First-principles data

Task: estimate the r²SCAN result for EuOH in R$\bar{3}$m, rhombohedral (ε$_{biax}$ = -3% in the (0001) plane).
Answer: V/N 13.0 Å3/atom

Task: estimate the GGA-PBEsol result for L12 TiNi$_3$ in Pm$\bar{3}$m, cubic.
Answer: V/N 11.3 Å3/atom
In experiments on TiNi3 (P63/mmc), the volume is 11.67 Å³/atom (diffraction).

Task: estimate the GGA-PBEsol result for ordered In$_{0.5}$Al$_{0.5}$P$_{0.75}$Sb$_{0.25}$ in Cm, monoclinic.
Answer: V/N 24.7 Å3/atom

Task: estimate the GGA-PBEsol result for Cd$_3$BiI$_3$ (cadmium bismuth iodide) in Pm, monoclinic.
Answer: V/N 41.9 Å3/atom

Q: What does GAM give for ordered Mo$_{0.75}$W$_{0.25}$Se$_3$ in R$\bar{3}$, rhombohedral?
A: The V/N is 23.3 Å3/atom.

Q: What does HSE06 give for Ba4Ca2HfO8 in I4/mmm?
A: The V/N is 19.0 Å3/atom.

Task: estimate the AM05 result for barium pernitride in C2/c, monoclinic.
Answer: V/N 18.0 Å3/atom
Experimentally, BaN2 (C2/c) has a volume of 18.39 Å³/atom (295 K, diffraction).

Q: What does r²SCAN give for NaLiLaScTe4 in P2/m?
A: The V/N is 30.4 Å3/atom.

Q: What does LDA give for B$_2$AsBi in P$\bar{4}$m2, tetragonal?
A: The V/N is 16.2 Å3/atom.

Task: estimate the GGA-PBEsol result for ordered Cd$_{0.25}$Zn$_{0.75}$Se$_{0.5}$Te$_{0.5}$ in Cm, monoclinic (ε$_{biax}$ = +2.4% in the (001) plane).
Answer: V/N 27.1 Å3/atom

Q: What does HSE06 give for TiMoRu intermetallic in P4/nmm, tetragonal?
A: The V/N is 14.8 Å3/atom.

Q: What does vdW-DF3-opt1 give for tin diselenide in R$\bar{3}$m, rhombohedral (at 3 GPa)?
A: The V/N is 24.2 Å3/atom.
Experiment gives SnSe2 (P-3m1) at ambient pressure a volume of 25.64 Å³/atom (diffraction).

Q: What does HSE06 give for γ′-Pt$_3$Al (ε$_{biax}$ = +0.8% in the (110) plane)?
A: The V/N is 14.7 Å3/atom.

Task: estimate the HSE06+D3(BJ) result for InAlO3 in C2/m.
Answer: V/N 11.2 Å3/atom

Task: estimate the r²SCAN result for LiSrP (lithium strontium phosphide) in P$\bar{6}$m2, hexagonal (ε$_{biax}$ = -1.2% in the (11$\bar{2}$0) plane).
Answer: V/N 22.1 Å3/atom

Task: estimate the PET-OMAD-S (machine-learned potential) result for Si$_4$C$_3$Ge in P$\bar{4}$3m, cubic (ε$_{biax}$ = -0.5% in the (001) plane).
Answer: V/N 12.6 Å3/atom

Q: What does HSE06+D3(BJ) give for ordered HfS$_{0.5}$SeTe$_{0.5}$ in P3m1, trigonal (uniaxial strain ε = +1.5% along [11$\bar{2}$0])?
A: The V/N is 24.4 Å3/atom.

Q: What does GGA-PBEsol give for SrAu$_4$Ag intermetallic in F$\bar{4}$3m, cubic?
A: The V/N is 19.9 Å3/atom.

Q: What does r²SCAN give for ordered AgIn$_{0.5}$Ga$_{0.5}$Se$_2$ in I$\bar{4}$, tetragonal?
A: The V/N is 26.4 Å3/atom.

Task: estimate the HSE06 result for TiAu$_3$ intermetallic in Fmmm, orthorhombic.
Answer: V/N 16.9 Å3/atom

Task: estimate the GGA-PBEsol result for PbGe$_2$Te$_3$ in Cm, monoclinic (ε$_{biax}$ = -1% in the (001) plane).
Answer: V/N 28.6 Å3/atom

Task: estimate the GGA-PBEsol result for Ta$_2$CSi in Pmn2$_1$, orthorhombic.
Answer: V/N 13.8 Å3/atom

Task: estimate the GGA-PBEsol result for ordered In$_2$Si$_{0.5}$Ge$_{1.5}$O$_7$ in R$\bar{3}$m, rhombohedral.
Answer: V/N 10.3 Å3/atom

Task: estimate the SevenNet-l3i5 (machine-learned potential) result for ordered WTiGe$_{1.5}$Si$_{2.5}$ in P4mm, tetragonal.
Answer: V/N 14.5 Å3/atom